CePt3Al2 (P6/mmm): theory against experiment

Volume. Calculations give 18.18 Å³/atom with DFT (PBE) and 17.91 Å³/atom with DFT (r2SCAN). Measurements give 17.75 Å³/atom (diffraction).